Rb2MnP2S6 (P21/c): calculated and measured properties

Volume. Calculations give 27.42 Å³/atom with MACE-MPA-0 (machine-learned potential), 25.13 Å³/atom with PBEsol, 27.27 Å³/atom with HSE06, 26.31 Å³/atom with r2SCAN and 25.23 Å³/atom with r²SCAN+rVV10. Experiment gives 25.81 Å³/atom (293 K, diffraction).